Simulation summary

| crystal | symmetry | system | theory | remark | result | experiment |
|---|---|---|---|---|---|---|
| monoclinic Ga$_{3}$Al$_{2}$N$_{4}$Sb | #8 | +2% equibiaxial strain in (001) | r2SCAN meta-GGA | - | electronic density of states near the Fermi level (within about 0.2 eV) 0.184 states/eV per atom | - |
| tetragonal LaCoPb$_{6}$ | #123 | - | HSE06 hybrid DFT | without LO-TO splitting | highest phonon wavenumber at q = 0 (without LO–TO splitting) 128 cm⁻¹ | - |
| L12 YPd$_{3}$ | #221 | - | rev-vdW-DF2 | - | K$_{0}$ 137 GPa | - |
| Zr3Pd2Si3 | Cmcm | - | DFT (PBEsol) | - | formation enthalpy -1.04 eV/atom | - |
| CoCrS$_{2}$Br$_{2}$ | - | two-dimensional structure, uniaxially strained by +2% along a shortest lattice vector, transverse dimensions unchanged | HSE06 hybrid DFT | - | IP 6.65 eV | - |
| monoclinic Cu$_{2}$Sc$_{2}$SiGeSe$_{8}$ | #5 | - | r2SCAN meta-GGA | - | formation enthalpy -0.82 eV/atom | - |
| tetragonal NbCo$_{4}$Ti$_{5}$ | #123 | - | DFT (PBEsol) | - | formation enthalpy -0.32 eV/atom | - |
| monoclinic Hg$_{4}$S$_{3}$Te | #6 | - | Stillinger-Weber (force field) | - | mean atomic volume 27.0 Å3/atom | - |
| orthorhombic In$_{3}$Al$_{4}$As$_{6}$Sb | #44 | - | r²SCAN+rVV10 | doubtful: it includes the strain energy of another functional's geometry | formation enthalpy -0.43 eV/atom | - |
| hexagonal W$_{2}$MoSe$_{6}$ | #187 | -0.75% equibiaxial strain in (0001) | GFN1-xTB (tight binding) | doubtful: it relaxed to a cell whose proportions differ from the given one's by over 8% | mean atomic volume 19.4 Å3/atom | - |
| B1 CdTe | - | +1.6% [001] uniaxial strain, lateral dimensions fixed | WC | - | electronic density of states near the Fermi level (within about 0.2 eV) 0.499 states/eV per atom; Fermi velocity averaged over the Fermi surface 5.505 10⁵ m/s | - |
| monoclinic La$_{4}$CoBi$_{2}$ | #11 | - | DFT-LDA | doubtful: it includes the strain energy of another functional's geometry | energy difference ΔE with respect to the I4/mmm phase 59.83 meV per atom | - |
| Y5ScPt3Pd3 | Imm2 | - | r2SCAN meta-GGA | - | formation enthalpy -1.11 eV/atom | - |
| orthorhombic Zr$_{3}$TiNb$_{2}$Ge$_{4}$ | #38 | [001], [010] shear strain component = +4.5% | optB88-vdW | - | electronic density of states near the Fermi level (within about 0.2 eV) 0.493 states/eV per atom | - |
| monoclinic Cr$_{7}$Ga$_{3}$ | #12 | +4.5% uniaxial deformation along [010] | DFT (PBEsol) | doubtful | magnetic moment per atom 0.27 μB/atom | - |
| tetragonal Ta$_{2}$VO$_{6}$ | #136 | - | r2SCAN meta-GGA | not the ground state | K$_{0}$ 211 GPa | - |
| tetragonal Ta$_{2}$NbMo$_{3}$ | #139 | -0.75% equibiaxial strain in (001) | DFT (PBEsol) | - | electronic density of states near the Fermi level (within about 0.4 eV) 0.710 states/eV per atom; E$_{strained}$ − E$_{unstrained}$ 2.775 meV per atom; direction-averaged in-plane stress σ$_{ip}$ (positive for tension) -3.490 GPa | - |
| Mg4HgSe5 | I4/mmm | - | r2SCAN meta-GGA | - | ρ$_{calc}$ 5.399 g/cm³; average nearest-neighbor distance 2.727 Å; a 3.891 Å; unit-cell parameter c 28.14 Å; average nearest-neighbor distance at the 6-coordinate Mg site 2.760 Å | - |
| Ba2HfOS3 | Immm | -1% biaxial strain in the (001) plane | r2SCAN meta-GGA | - | E$_{strained}$ − E$_{unstrained}$ 3.371 meV per atom; direction-averaged in-plane stress σ$_{ip}$ (positive for tension) -2.155 GPa | - |
| Pt5CuAl4 | P4/mmm | on the lattice of Ni5CuAl4 | LAK | - | theoretical band gap E$_{g}$ 0.00 eV | - |
| orthorhombic Ni$_{5}$Cu$_{7}$ | #65 | - | HSE12s | - | magnetic moment per atom 0.41 μB/atom | - |
| monoclinic CH$_{7}$P$_{7}$O$_{4}$ | #7 | -1% equibiaxial strain in (100) | HSE06+D3 | - | mean atomic volume 14.5 Å3/atom | - |
| monoclinic SrO$_{4}$ | #15 | [100], [010] shear strain component = +1.2% | r2SCAN meta-GGA | - | optical reflectance for 589 nm light 87.64 %; RI at 589 nm 0.041; imaginary part of the refractive index at 589 nm 0.498; RI at 193 nm 1.584; imaginary part of the refractive index at 193 nm 0.277 | - |
| monoclinic Zn$_{3}$CdSe$_{4}$ | #8 | - | HSE06 hybrid DFT | - | theoretical band gap E$_{g}$ 2.02 eV | Zn3CdSe4 (alloy, F-43m): band gap = 2.46 eV (film, 15 K, photoluminescence) |